Simulation summary

Q: What does PBEsol give for WCoGe (No. 189) (-3% biaxial strain parallel to (10-10))?
A: The lattice parameter c is 3.708 Å, the crystal density is 13.57 g/cm³, the mean nearest-neighbour distance is 2.363 Å, the shortest W–neighbor distance in the first coordination shell is 2.487 Å, the maximum distance from W to its first-shell neighbors is 3.241 Å and the (10-10) out-of-plane strain is 3.633 %.

Task: estimate the LDA result for ordered W0.5Mo0.5O3 (No. 99).
Answer: lattice parameter c 3.904 Å and crystal density 5.727 g/cm³

Task: estimate the LDA result for PbSnBi2 (R3m) (at 6 GPa) (remark: doubtful).
Answer: lattice parameter c 23.89 Å

Q: What does PBE give for ordered Mg0.5Zn0.5O (No. 160) (+1% biaxial strain parallel to (10-10))?
A: The lattice parameter c is 16.07 Å, the crystal density is 4.072 g/cm³, the mean nearest-neighbour distance is 1.998 Å, the shortest Mg–neighbor distance in the first coordination shell is 1.989 Å, the maximum distance from Mg to its first-shell neighbors is 2.003 Å and the (10-10) out-of-plane strain is -0.960 %.

Task: estimate the PBEsol result for TlInN2 (No. 156) (+2% biaxial strain parallel to (10-10)).
Answer: lattice parameter c 11.90 Å, crystal density 8.657 g/cm³, mean nearest-neighbour distance 2.198 Å, shortest N–neighbor distance in the first coordination shell 2.175 Å, maximum distance from N to its first-shell neighbors 2.278 Å and (10-10) out-of-plane strain -1.851 %

In the lab, unstrained GaP (zincblende, F-43m) shows a density of 4.13 g/cm³ (300 K).
Q: What does PBEsol give for gallium monophosphide (GaP) (No. 166) (-0.5% biaxial strain parallel to (11-20))?
A: The lattice parameter c is 18.98 Å, the crystal density is 4.172 g/cm³, the mean nearest-neighbour distance is 2.280 Å, the shortest Ga–neighbor distance in the first coordination shell is 2.361 Å, the maximum distance from Ga to its first-shell neighbors is 2.438 Å and the (11-20) out-of-plane strain is 0.256 %.

Task: estimate the PBE result for La2CoAlO6 (P4/mmm) (-1% biaxial strain in the (100) plane).
Answer: lattice parameter c 3.785 Å, crystal density 6.952 g/cm³, mean nearest-neighbour distance 2.050 Å, shortest Al–neighbor distance in the first coordination shell 1.892 Å, maximum distance from Al to its first-shell neighbors 1.897 Å and (100) out-of-plane strain 0.651 %

Q: What does PBEsol give for WNb3 (No. 123) (-0.8% biaxial strain parallel to (100))?
A: The lattice parameter c is 3.211 Å, the crystal density is 11.39 g/cm³, the mean nearest-neighbour distance is 2.780 Å, the shortest W–neighbor distance in the first coordination shell is 2.780 Å, the maximum distance from W to its first-shell neighbors is 2.817 Å and the (100) out-of-plane strain is 1.167 %.

Q: What does PBEsol give for CsKBrI (No. 99) (+1% biaxial strain parallel to (100))?
A: The lattice parameter c is 7.543 Å, the crystal density is 3.333 g/cm³, the mean nearest-neighbour distance is 3.409 Å, the shortest Cs–neighbor distance in the first coordination shell is 3.547 Å, the maximum distance from Cs to its first-shell neighbors is 3.786 Å and the (100) out-of-plane strain is -0.855 %.

Q: What does PBE give for Zn6AlBi (R-3m) (remark: doubtful)?
A: The lattice parameter c is 27.52 Å.

Q: What does PBE give for Sr2TiSnO6 (P4/m) (-0.75% biaxial strain in the (110) plane)?
A: The lattice parameter c is 4.044 Å, the crystal density is 5.643 g/cm³, the mean nearest-neighbour distance is 2.116 Å, the shortest Ti–neighbor distance in the first coordination shell is 1.953 Å, the maximum distance from Ti to its first-shell neighbors is 2.022 Å and the (110) out-of-plane strain is 0.492 %.

Task: estimate the PBEsol result for EuSrTi2O6 (I-42m) (-1% biaxial strain in the (100) plane).
Answer: lattice parameter c 7.763 Å, crystal density 6.212 g/cm³, mean nearest-neighbour distance 2.061 Å, shortest Eu–neighbor distance in the first coordination shell 2.495 Å, maximum distance from Eu to its first-shell neighbors 2.989 Å and (100) out-of-plane strain 0.767 %

Task: estimate the PBE result for NaLiTaNbO6 (No. 146) (+1% biaxial strain parallel to (10-10)).
Answer: lattice parameter c 14.07 Å, crystal density 5.601 g/cm³, mean nearest-neighbour distance 1.978 Å, shortest Ta–neighbor distance in the first coordination shell 1.905 Å, maximum distance from Ta to its first-shell neighbors 2.145 Å and (10-10) out-of-plane strain -0.570 %

Task: estimate the PBEsol result for AgCuAl2 (P4mm) (-1.5% uniaxial strain along [100]).
Answer: lattice parameter c 7.645 Å, crystal density 6.324 g/cm³, mean nearest-neighbour distance 2.655 Å, shortest Ag–neighbor distance in the first coordination shell 2.757 Å, maximum distance from Ag to its first-shell neighbors 2.814 Å and ⟨ε_⊥⟩ 0.554 %

Q: What does PBE give for CdMnTe2 (No. 160) ([11-20] axis strained uniaxially by -0.75%) (remark: not the ground state)?
A: The lattice parameter c is 22.34 Å, the crystal density is 5.159 g/cm³, the mean nearest-neighbour distance is 2.770 Å, the shortest Te–neighbor distance in the first coordination shell is 2.729 Å, the maximum distance from Te to its first-shell neighbors is 2.863 Å and the ⟨ε_⊥⟩ is 0.260 %.

Task: estimate the PBEsol result for ordered W0.75Mo0.25O3 (No. 75) (-2.4% biaxial strain parallel to (100)).
Answer: lattice parameter c 7.694 Å, crystal density 6.708 g/cm³, mean nearest-neighbour distance 1.828 Å, shortest W–neighbor distance in the first coordination shell 1.759 Å, maximum distance from W to its first-shell neighbors 1.909 Å and (100) out-of-plane strain 0.763 %

Task: estimate the r²SCAN result for BST 50/50 (BaSrTi2O6) (No. 123) ([100] axis strained uniaxially by +2.4%).
Answer: lattice parameter c 3.922 Å, crystal density 5.534 g/cm³, mean nearest-neighbour distance 2.139 Å, shortest Ba–neighbor distance in the first coordination shell 2.784 Å, maximum distance from Ba to its first-shell neighbors 2.862 Å and ⟨ε_⊥⟩ -0.514 %

Experimentally, unstrained Cd (P63/mmc) has a density of 8.648 g/cm³ (298 K, cast). Experimentally, unstrained Cd (hcp, P63/mmc) has a = 2.979, c = 5.616 Å (293 K).
Q: What does PBEsol give for hcp Cd (P63/mmc) (-1.5% biaxial strain in the (10-10) plane)?
A: The lattice parameter c is 5.551 Å, the crystal density is 9.008 g/cm³, the mean nearest-neighbour distance is 2.897 Å, the shortest Cd–neighbor distance in the first coordination shell is 2.897 Å, the maximum distance from Cd to its first-shell neighbors is 3.290 Å and the (10-10) out-of-plane strain is 1.211 %.

Task: estimate the PBEsol result for CoNi4Al5 (No. 123) ([100] axis strained uniaxially by -0.5%).
Answer: lattice parameter c 14.41 Å, crystal density 6.126 g/cm³, mean nearest-neighbour distance 2.468 Å, shortest Al–neighbor distance in the first coordination shell 2.458 Å, maximum distance from Al to its first-shell neighbors 2.477 Å and ⟨ε_⊥⟩ 0.179 %

Task: estimate the PBEsol result for Ni3Tl2S2 (R-3m) (-1.5% biaxial strain in the (10-10) plane).
Answer: lattice parameter c 13.50 Å, crystal density 9.410 g/cm³, mean nearest-neighbour distance 2.304 Å, shortest Tl–neighbor distance in the first coordination shell 2.669 Å, maximum distance from Tl to its first-shell neighbors 2.762 Å and (10-10) out-of-plane strain 1.620 %

Experimentally, unstrained Os (P63/mmc) has a density of 22.5 g/cm³ (at STP). Experimentally, unstrained Os (hcp, P63/mmc) has a = 2.73, c = 4.31 Å (298 K).
Q: What does PBEsol give for Os (P63/mmc) (+1% uniaxial strain along [11-20])?
A: The lattice parameter c is 4.302 Å, the crystal density is 22.59 g/cm³, the mean nearest-neighbour distance is 2.667 Å, the shortest Os–neighbor distance in the first coordination shell is 2.667 Å, the maximum distance from Os to its first-shell neighbors is 2.757 Å and the ⟨ε_⊥⟩ is -0.236 %.

In experiments on unstrained Ni3S2 (heazlewoodite, R32), a = 5.73, c = 7.13 Å and the density is 5.82 g/cm³ (directly measured, natural mineral).
Q: What does PBE give for trinickel disulphide (Ni3S2) (No. 155) (+2.4% biaxial strain parallel to (11-20))?
A: The lattice parameter c is 7.302 Å, the crystal density is 5.759 g/cm³, the mean nearest-neighbour distance is 2.251 Å, the shortest Ni–neighbor distance in the first coordination shell is 2.247 Å, the maximum distance from Ni to its first-shell neighbors is 2.588 Å and the (11-20) out-of-plane strain is -2.105 %.

Task: estimate the PBE result for InFe2GaO6 (No. 164) (-0.75% biaxial strain parallel to (10-10)).
Answer: lattice parameter c 12.11 Å, crystal density 5.920 g/cm³, mean nearest-neighbour distance 1.963 Å, shortest Ga–neighbor distance in the first coordination shell 2.083 Å, maximum distance from Ga to its first-shell neighbors 2.108 Å and (10-10) out-of-plane strain -2.201 %

In experiments on Zr2Al3C4 (P63/mmc), c = 22.2 Å (film, X-ray diffraction). In experiments on unstrained Zr2Al3C4 (P63mc), the density is 4.73 g/cm³ (ceramic).
Q: What does PBE give for Zr2Al3C4 (No. 194) ([11-20] axis strained uniaxially by -2%)?
A: The lattice parameter c is 22.38 Å, the crystal density is 4.809 g/cm³, the mean nearest-neighbour distance is 2.105 Å, the shortest Al–neighbor distance in the first coordination shell is 1.922 Å, the maximum distance from Al to its first-shell neighbors is 2.060 Å and the ⟨ε_⊥⟩ is 0.439 %.

Task: estimate the r²SCAN result for HfZr2TiO8 (No. 121) ([100] axis strained uniaxially by -1.5%).
Answer: lattice parameter c 10.44 Å, crystal density 6.812 g/cm³, mean nearest-neighbour distance 1.975 Å, shortest Zr–neighbor distance in the first coordination shell 2.044 Å, maximum distance from Zr to its first-shell neighbors 2.053 Å and ⟨ε_⊥⟩ 0.435 %

Task: estimate the PBE+D3(BJ) result for ZrMo2O8 (P-3m1) (+1.5% biaxial strain in the (0001) plane) (remark: doubtful).
Answer: lattice parameter c 5.513 Å

Q: What does PBE give for NbZrO4 (No. 115) (+1.5% biaxial strain parallel to (100))?
A: The lattice parameter c is 5.252 Å, the crystal density is 6.049 g/cm³, the mean nearest-neighbour distance is 2.051 Å, the shortest Nb–neighbor distance in the first coordination shell is 2.026 Å, the maximum distance from Nb to its first-shell neighbors is 2.055 Å and the (100) out-of-plane strain is -1.074 %.

Q: What does r²SCAN give for ordered GaP0.2Sb0.8 (No. 123) (at p = 1.5 GPa) (remark: doubtful)?
A: The lattice parameter c is 16.44 Å, the shortest Sb–neighbor distance in the first coordination shell is 2.994 Å and the maximum distance from Sb to its first-shell neighbors is 3.588 Å.

Q: What does PBEsol give for Ag2ZnO4 (No. 141) (remark: doubtful)?
A: The lattice parameter c is 10.88 Å.

Task: estimate the PBEsol result for Cs2SnGeBr6 (No. 83) (+2.4% biaxial strain parallel to (100)).
Answer: lattice parameter c 5.773 Å, crystal density 4.293 g/cm³, mean nearest-neighbour distance 2.998 Å, shortest Br–neighbor distance in the first coordination shell 2.740 Å, maximum distance from Br to its first-shell neighbors 2.901 Å and (100) out-of-plane strain -2.223 %

Measurements on BaCdAsF (P4/nmm) find c = 9.547 Å (powder).
Task: estimate the r²SCAN result for BaCdAsF (No. 129) (remark: doubtful).
Answer: lattice parameter c 9.576 Å

Q: What does PBE give for Ti4HfCN4 (R3m) (-2% uniaxial strain along [11-20])?
A: The lattice parameter c is 37.56 Å, the crystal density is 7.224 g/cm³, the mean nearest-neighbour distance is 2.136 Å, the shortest Hf–neighbor distance in the first coordination shell is 2.224 Å, the maximum distance from Hf to its first-shell neighbors is 2.260 Å and the ⟨ε_⊥⟩ is 0.470 %.